Calculated properties

TaW3O8 (Pmmm)
functional: PET-OMAD-S (machine-learned potential)
average volume per atom: 11.2 Å^3/atom

trigonal Mn2SSe (#156)
functional: DFT (PBEsol)
remark: not the ground state
average volume per atom: 22.9 Å^3/atom

ThCr2Si2-type BaRu2As2 (#139), -0.75% biaxial strain in the (001) plane
functional: PET-MAD-S 1.6 (machine-learned potential)
average volume per atom: 21.3 Å^3/atom

hexagonal NaO (#189)
functional: PBEsol+D3
average volume per atom: 12.0 Å^3/atom
measured: volume 12.48 Å³/atom (diffraction)

orthorhombic ZrSiO4 (#69)
functional: rigid-ion Morse (force field)
average volume per atom: 25.1 Å^3/atom
measured: ZrSiO4 (I41/amd): volume 10.88 Å³/atom (diffraction)

LaCoGa4 (Pmma)
functional: DFT (PBE)
average volume per atom: 18.3 Å^3/atom

monoclinic Nb6CP5 (#10)
functional: CHGNet 0.3.0 (machine-learned potential)
average volume per atom: 15.7 Å^3/atom

Co2Si (Pnma), spins ferromagnetic
functional: DFT (PBE)
average volume per atom: 10.6 Å^3/atom
measured: Co2Si (Pnma): volume 10.89 Å³/atom (diffraction)

rock salt SrSe
functional: DFT (PBE)
average volume per atom: 31.4 Å^3/atom
measured: volume 30.23 Å³/atom (diffraction)

trigonal Sn3SSe2 (#164), at 4.5 GPa
functional: vdW-DF-C09
average volume per atom: 24.6 Å^3/atom

C11b NbSi2 (#139)
functional: DFT (PBE)
average volume per atom: 14.9 Å^3/atom
measured: NbSi2 (P6222): volume 14.60 Å³/atom (diffraction)

tetragonal TaNb (#129), P4/nmm order with 50% unlike pairs
functional: DFT (PBE)
average volume per atom: 18.2 Å^3/atom

orthorhombic CuAl4 (#68)
functional: PET-OMat-S (machine-learned potential)
average volume per atom: 16.9 Å^3/atom

trigonal In3AlGa2N6 (#157), +1.5% uniaxial strain along [0001]
functional: MACE-MPA-0 (machine-learned potential)
average volume per atom: 13.7 Å^3/atom

cubic ZrNF (#216), -0.5% uniaxial strain along [001]
functional: PET-OMat-S (machine-learned potential)
average volume per atom: 11.7 Å^3/atom

smithsonite (ZnCO3), -3.6% uniaxial strain along [0001]
functional: DFT (PBEsol)
average volume per atom: 9.2 Å^3/atom
measured: unstrained ZnCO3 (R-3c): volume 9.39 Å³/atom (diffraction)

tetragonal CuGaS2 (#123), +3% uniaxial strain along [001]
functional: DFT-LDA
average volume per atom: 15.2 Å^3/atom
measured: unstrained CuGaS2 (I-42d): volume 18.72 Å³/atom (diffraction)

hexagonal Ho5Fe6Co15C4 (#191)
functional: DFT (PBE)
average volume per atom: 12.5 Å^3/atom

IrCuAl (C2/m), at 2 GPa
functional: DFT (PBE)
average volume per atom: 13.4 Å^3/atom

CsCl-type LaMg, +0.5% biaxial strain in the (110) plane
functional: DFT (PBE)
average volume per atom: 31.4 Å^3/atom
measured: unstrained LaMg (Pm-3m): volume 31.29 Å³/atom (diffraction)

W3MoO12 (Amm2), -3% uniaxial strain along [100]
functional: PET-MAD-S 1.6 (machine-learned potential)
average volume per atom: 13.9 Å^3/atom

antifluorite Rb2S (Fm-3m), -1% biaxial strain in the (001) plane
functional: DFT (PBEsol)
average volume per atom: 37.0 Å^3/atom
measured: unstrained Rb2S (Fm-3m): volume 37.31 Å³/atom (diffraction)

hexagonal NbC (#186), at 10 GPa
functional: DFT (PBEsol)
average volume per atom: 11.9 Å^3/atom
measured: NbC (Fm-3m) at ambient pressure: volume 11.16 Å³/atom (diffraction)

orthorhombic V2S5 (#65), started as P2/m
functional: DFT (PBE)
average volume per atom: 22.1 Å^3/atom